GW (G0W0@PBE) gives monoclinic MgScSe<sub>2</sub>I [P2/m, monoclinic] (at the lattice parameters of MgAlSe<sub>2</sub>I) a theoretical band gap of 2.28 eV. r2SCAN+D3(BJ) predicts that trigonal TiSn<sub>2</sub>SSe<sub>5</sub> [P3m1, trigonal] has a theoretical band gap of 0.28 eV. r2SCAN gives CaHF [F-43m] (on the lattice of CdHF) a theoretical band gap of 5.23 eV. HSE06@PBE gives monoclinic Be<sub>3</sub>CdO<sub>4</sub> [Pm, monoclinic] a theoretical band gap of 3.39 eV. PBE predicts that tetragonal WO<sub>2</sub> [P4<sub>2</sub>/mnm, tetragonal] (at the lattice parameters of SnO<sub>2</sub>) has a theoretical band gap of 0.00 eV. rev-vdW-DF2 gives trigonal ordered HfS<sub>1.25</sub>Se<sub>0.25</sub>Te<sub>0.5</sub> [P3m1, trigonal] (at the lattice parameters of Mo<sub>4</sub>S<sub>5</sub>SeTe<sub>2</sub>) a theoretical band gap of 0.00 eV. PBEsol gives cubic BePr<sub>3</sub>PSe<sub>4</sub> [P-43m, cubic] (P = 2 GPa) a theoretical band gap of 0.00 eV. vdW-DF2 gives tetragonal ordered CoSi<sub>0.5</sub>Ge<sub>0.5</sub> [P4/mmm, tetragonal] (+2% [110] uniaxial strain) a theoretical band gap of 0.00 eV. HSE06@PBE predicts that rhombohedral ordered AlSe<sub>0.5</sub>S<sub>0.5</sub> [R3m, rhombohedral] has a theoretical band gap of 2.02 eV. PBE0 gives orthorhombic AgBiPCl [Pmn2<sub>1</sub>, orthorhombic] (remark: doubtful: the result may have an error that comes from the set-up or the analysis) a theoretical band gap of 1.10 eV. HSE06@PBE gives an isolated sheet of PdSeO<sub>3</sub> a theoretical band gap of 2.75 eV. r2SCAN gives monoclinic SrLa<sub>2</sub>HfO<sub>6</sub> [P2<sub>1</sub>/c, monoclinic] a theoretical band gap of 5.09 eV. PBE predicts that monoclinic Bi<sub>2</sub>CTe [Cm, monoclinic] has a theoretical band gap of 0.00 eV. HSE06@PBE gives TaO2Cl [P42/mmc] (at 4.5 GPa) a theoretical band gap of 2.05 eV. PBE0@PBE gives orthorhombic ordered Na<sub>0.5</sub>Li<sub>0.5</sub>TaO<sub>3</sub> [Amm2, orthorhombic] a theoretical band gap of 5.03 eV. RPBE predicts that ε-Cu<sub>3</sub>Sn [Pmmn, orthorhombic] (+1.5% biaxial strain parallel to (001)) has a theoretical band gap of 0.00 eV. Experiment gives unstrained Cu3Sn (Cmcm) a band gap of 0 eV (metallic, no gap).